Formula, Symmetry, Case, experiment, Method, Volume [Å³/atom]
tetragonal CdSnBi2, "P4/mmm, #123", -, -, r2SCAN, 29
tetragonal Hf4MoGa, "P4/mcc, #124", -, -, PBEsol, 19
MnFeNi4Ga2, P4/mmm, +2% uniaxial strain along [001], -, r2SCAN, 12
cubic MgTe, "F-43m, #216", -4.5% [111] uniaxial strain, unstrained MgTe (P63mc): volume 32.42 Å³/atom (diffraction), HSE06, 33
Mo7Co6, R-3m, -, -, HSE06, 13
wurtzite GeC, "P63mc, #186", (0001)-plane biaxial strain: -0.75%, -, LDA, 11
rhombohedral In4Al3As4Sb3, "R3m, #160", -, -, PET-OMAD-S (machine-learned potential), 28
monoclinic C12H6Se6, "C2/c, #15", -, "volume 16.01 Å³/atom (295 K, diffraction)", r2SCAN+D4, 15
Ag5Ge, Amm2, -, -, PET-MAD-S 1.6 (machine-learned potential), 17
trigonal Ga3PAs2, "P-3m1, #164", -, -, HSE06, 18
TiSn3S6Se2, C2, +0.8% biaxial strain in the (100) plane, -, PET-OMat-S (machine-learned potential), 25
Ca2LaNaSe4, Cmmm, -, -, r2SCAN, 27
C4H9NO4Se, Pc, at 4 GPa, -, MACE-MPA-0+D3(BJ) (machine-learned potential), 9
Mg4HgSe5, I4/mmm, -, -, PBEsol, 21
tetragonal Ag2BiGaS4, "I-42m, #121", -, -, HSE06, 25
tetragonal AgCd6Sn, "P4/mmm, #123", -, -, r2SCAN, 22